First-principles data

Compound & Space group & System & Functional & Remark & Computed band gap [eV] & measured \\
\hline
Ag1 Au2 In2 Sn1 & P-4m2 & -1.5% biaxial strain in the (001) plane & HSE12s & - & 0.0 & - \\
Cd1 Pb1 Se2 Te2 Zn2 & Cm & - & HSE & - & 1.6 & - \\
O1 Zn1 & I4/m & - & RS-DDH+SOC & - & 3.7 & O1 Zn1 (wurtzite, P63mc): band gap = 3.2 eV \\
RbKGaF5 & Pmmm & - & GGA-PBEsol & - & 5.7 & - \\
ordered Sc0.75Al0.25N & I4/mmm & -1% biaxial strain in the (001) plane & vdW-DF-cx & - & 0.3 & - \\
Ag1 In1 Se1 Te2 Zn1 & P1 & - & r²SCAN & - & 0.5 & - \\
As1 Ga3 N2 & I-4m2 & - & SG4 & - & 0.0 & - \\
Hg3 Se4 Te2 Zn3 & Cm & - & HSE & - & 0.8 & - \\
Al1 Ga1 O2 P2 Zn2 & Pc & - & AK13 & - & 2.3 & - \\
D1a WNi4 & - & -1.2% uniaxial strain along [110] & HSE & - & 0.0 & - \\
fct FePt & - & at 12 GPa & HSE & - & 0.0 & - \\
Mg1 S4 Sr1 & I222 & - & HSE & - & 2.7 & - \\
Be1 S5 Zn4 & I-4m2 & -1.2% biaxial strain in the (001) plane & HSE & - & 3.7 & - \\
Ge1 P2 Zn1 & P-4m2 & - & GGA-PBEsol & doubtful: the gap is so narrow that the bands may be crossed or inverted & 0.1 & Ge1 P2 Zn1 (I-42d): band gap = 2.0 eV (single crystal, absorption edge and electroreflectance) \\
Cd3 S2 Se1 & Cmc2_1 & - & HSE & - & 2.0 & - \\
Ag3 F1 H2 & I4/mmm & - & GW (G0W0@r²SCAN) & - & 1.4 & - \\
zinc-blende ZnSe & F-43m & - & LDA & - & 1.0 & band gap = 2.8 eV (bulk) \\
As2 Hf1 Si2 Zr1 & P4mm & on the lattice of HfZrGe2As2 & HSE12s & - & 0.0 & - \\
Br3 Cs1 Pb1 & I4/mcm & - & WC & - & 1.8 & - \\
Ba6 Hf1 O8 & Fm-3m & at 1 GPa & HSE & - & 3.9 & - \\
Cd2 Mg1 S1 Se1 Te1 & Cm & +3% biaxial strain in the (001) plane & GGA-PBEsol & - & 1.0 & - \\
As3 Cd2 Cs1 Mg2 & Pmmm & on the lattice of CsMg2Zn2As3 & HSEsol & - & 1.0 & - \\
Ru1 Sn2 & I4/mcm & -2% biaxial strain in the (110) plane & HISS & - & 0.0 & - \\
K2O & Pnma & - & mBJ & - & 4.8 & - \\
ordered In1.5Al0.5O3 & P-6m2 & -0.8% uniaxial strain along [11-20] & rSCAN & - & 1.8 & - \\
Ba2BiSbO6 & R-3 & - & r²SCAN+rVV10 & - & 2.3 & - \\
As2 Ba1 Pd1 Zn1 & I-4m2 & - & HISS+SOC & - & 0.0 & - \\
Mg1 Sn1 Zr6 & P-6m2 & - & GGA-PBEsol & - & 0.0 & - \\
Nb2 S1 Se7 W2 & P3m1 & - & LAK & - & 0.0 & - \\
Cu1 F3 & C2/m & - & HSE06+D3(BJ) & - & 3.6 & - \\
Cl1 I1 S1 & P1 & on the lattice of SeICl & HSE06+D3 & - & 2.6 & - \\
Pd8TeS & P-4 & - & GGA-PBEsol & - & 0.0 & - \\